According to LDA, rock salt quicklime (pressure: 16 GPa) has a volume per atom of 11.8 Å^3/atom. Measurements on CaO (Fm-3m) at ambient pressure find a volume of 13.92 Å³/atom (298 K, diffraction).